Simulation summary

Calculations on fcc gold with r²SCAN yield a Poisson's ratio (Voigt–Reuss–Hill average) of 0.443, a polycrystalline P-wave velocity of 3.094 km/s, a transverse sound velocity v$_{t}$ of the polycrystalline aggregate of 0.991 km/s and a Debye characteristic temperature from elastic data of 129.1 K. Experimentally, it has a Poisson's ratio of 0.42, a longitudinal speed of sound of 3.24 km/s (approximate), a transverse speed of sound of 1.2 km/s (approximate) and a Debye temperature of 178 K (fcc, 298 K, calorimetric).
Calculations on the (0001) surface of C40 VSi2 (P6422) (10.6 Å film) with GGA-PBEsol yield a surface energy γ of 2.37 J m-2.
With optB86b-vdW, we obtain for a sheet of Ge2SSe (P21/m) (4 layers) an ionisation energy of 4.95 eV. As measured, Ge2SSe (alloy, Pnma) has an ionisation energy of 5.6 eV (XPS).
With GGA-PBEsol, we obtain for a neutral N-on-C antisite in Ti4CN3 (P4/mmm) (32-atom cell) a mean radial displacement of the defect's first coordination shell (positive outward) of 0.011 Å and a max. displacement of host atoms of 0.024 Å.
Calculations on a 2D form of hexagonal NbSSe (P6$_{3}$mc) (4-layer slab) with rev-vdW-DF2 yield a density of electronic states g(E) within roughly 0.2 eV on either side of the Fermi level of 0.912 states/eV per atom.
With GGA-PBEsol, we obtain for cubic Ba$_{3}$SrSn$_{4}$O$_{12}$ (Im$\bar{3}$m) an enthalpy of mixing ΔH$_{mix}$ from the Pm$\bar{3}$m end members BaSnO$_{3}$ and SrSnO$_{3}$ of 0.960 meV per atom.
Calculations on monoclinic TiSn$_{2}$S$_{6}$ (C2/m) with PBE+D3(BJ) yield a mean atomic volume of 21.3 Å³ per atom.
With LDA, we obtain for monoclinic Hf$_{4}$ZrTiN$_{4}$ (Pm) a calculated bandgap energy of 0.00 eV.
Calculations on a scandium atom occupying a hafnium lattice site (6-fold site) in tetragonal Hf$_{3}$Ge$_{2}$ (P4/mbm) (1/18 substitution) with r²SCAN yield a unit-cell edge length a of 7.119 Å, a c-axis lattice parameter of 3.710 Å, an average nearest-neighbor distance at the 6-coordinate dopant site of 2.810 Å and a change in average atomic volume of 0.322 %.
With GGA-PBE, we obtain for a carbon atom occupying a nitrogen lattice site in tetragonal Mg$_{2}$SnSiN$_{4}$ (I$\bar{4}$) (1/16 substitution) a unit-cell edge length a of 4.753 Å, a c-axis lattice parameter of 8.934 Å, a mean shortest interatomic distance from the doping site of 1.854 Å and a change in average atomic volume of 1.115 %.
With LDA, we obtain for the (11$\bar{2}$0) surface plane of rhombohedral CoNiSi$_{4}$ (R$\bar{3}$m) (5.7 Å thick film) a surface energy γ of 1.98 J m-2.
With GGA-PBEsol, we obtain for tetragonal LaPt$_{2}$GeSi (P4/nmm) (remark: doubtful: it includes the strain energy of another functional's geometry) a formation energy per atom of -1.06 eV per atom.
Calculations on a 2D form of orthorhombic AgBiOCl$_{2}$ (Cmcm) (2-layer slab) with HSE06@PBE (remark: doubtful: the cells may differ in a second way, such as a distortion that only some of them made, so their differences needn't come from the stated change) yield an electron affinity χ of 3.61 eV.
Calculations on L11 CoPt (R$\bar{3}$m) with GGA-PBEsol yield a density of electronic states g(E) within roughly 0.2 eV on either side of the Fermi level of 1.051 states/eV per atom, a ⟨v$_{F}$⟩ of 3.955 10⁵ m/s, a spin polarization near the Fermi level of -64.55 % and a maximum local spin moment of 1.860 μ_B. When CoPt (CuAuI type, P4/mmm) is measured, the ordered moment is 1.6 μB (for Co, atomically ordered).
With GGA-PBE, we obtain for the (010) surface plane of orthorhombic NbW$_{2}$Mo (Imm2) (6.8 Å thick film) a surface energy γ of 3.03 J m-2.
With r²SCAN, we obtain for a (0001) film of Mn3Ir (about 8 Å thick, with Mg for the outermost Mn) a WF of 4.15 eV.
Calculations on a 2D form of rhombohedral bismuth(III) selenide (1-layer-thick film) with HSE06@PBE yield an ionisation energy of 6.26 eV.
Calculations on the (001) surface plane of monoclinic ZnSiO$_{3}$ (zinc metasilicate) (C2/m) (16.6 Å thick film) with WC yield an electron affinity χ of 4.83 eV.
With GGA-PBE, we obtain for the (11$\bar{2}$0) surface plane of trigonal GaAlAsSb (P3m1) (6.3 Å thick film) a calculated bandgap energy of 0.47 eV.
Calculations on an indium atom occupying a tin lattice site in trigonal ZrSnTe$_{4}$ (P$\bar{3}$m1) (1/4 substitution) with LDA (remark: doubtful: it includes the strain energy of another functional's geometry) yield a substitution energy of -0.11 eV.
With WC, we obtain for a (110)-cut slab of GaN (gallium nitride) (t ≈ 8 Å, outermost Ga atoms replaced with B) a calculated minimum direct band gap of 1.638 eV.
With HSE, we obtain for a 2D form of rhombohedral GeSb$_{2}$Te$_{4}$ (GST124) (R3m) (1-layer-thick film) a calculated minimum direct band gap of 0.751 eV.
Calculations on Sb substituting for Mo in NbMoS2Se2 (P3m1) (1 in 4) with r2SCAN+D3(BJ) yield a substitution energy of 4.27 eV.
Calculations on the (111) surface of L12 Fe3Pt (Pm-3m) (6.5 Å film) with r²SCAN yield a density of electronic states g(E) within roughly 0.2 eV on either side of the Fermi level of 1.101 states/eV per atom, a spin polarization near the Fermi level of -78.15 % and a maximum local spin moment of 3.119 μ_B.